Mn-Fe-Ni compound MnFe2Ni (P4/mmm), at 2.5 GPa
functional: DFT (r2SCAN)
volume: 12 Å³/atom

BaC2MgO6 (R-3)
functional: DFT (r2SCAN)
volume: 12 Å³/atom
observed: BaC2MgO6 (R32): volume = 12.21 Å³/atom (diffraction)

3R-AgInO2
functional: DFT (r2SCAN)
volume: 15 Å³/atom
observed: volume = 14.63 Å³/atom (diffraction)

BaPt4Cd (F-43m), -1% biaxial strain in the (001) plane
functional: hybrid DFT (HSE06)
volume: 19 Å³/atom

strontium calcium hydride (Sr3CaH8) (I4/mmm)
functional: r2SCAN+D3(BJ)-ATM
volume: 16 Å³/atom

Ge4Pb3Si (Pmm2)
functional: DFT-PBEsol
volume: 29 Å³/atom

In4S3Se (Pm)
functional: vdW-DF-C09
volume: 27 Å³/atom

wurtzite AlP, at 2 GPa
functional: GFN1-xTB (tight binding)
volume: 21 Å³/atom

Sc-Cu-Al compound Sc2CuAl3 (Cm)
functional: hybrid DFT (HSE06)
volume: 18 Å³/atom

AsBInP (Pmm2)
functional: PET-MAD-S 1.6 (machine-learned potential)
volume: 19 Å³/atom

BGa2InP4 (Pm)
functional: hybrid DFT (HSE06)
volume: 19 Å³/atom

Ge5Se5SnTe (P3m1), at 1 GPa
functional: DFT-PBEsol
volume: 23 Å³/atom

ZrRu2Zn (P4/mmm)
functional: DFT (r2SCAN)
volume: 15 Å³/atom

calcium gold silicide (CaAuSi) (P4/nmm)
functional: DFT (r2SCAN)
volume: 22 Å³/atom

BiY3Se6 (Pm)
functional: HSE06+D3(BJ)
volume: 27 Å³/atom

CGe2PbSi2 (P3m1)
functional: mBEEF
volume: 20 Å³/atom